Compound, Symmetry, Case, observed, Functional, Result
PbSi4C4Sn, P3m1, +1.6% biaxial strain in the (0001) plane, -, DFT-LDA, computed energy gap 0.0 eV
1T-NbSe2, -, (0001)-plane biaxial strain: -3%, unstrained NbSe2 (P-6m2): volume = 22.24 Å³/atom (diffraction), PBE+D3(BJ), mean atomic volume 20 Å³ per atom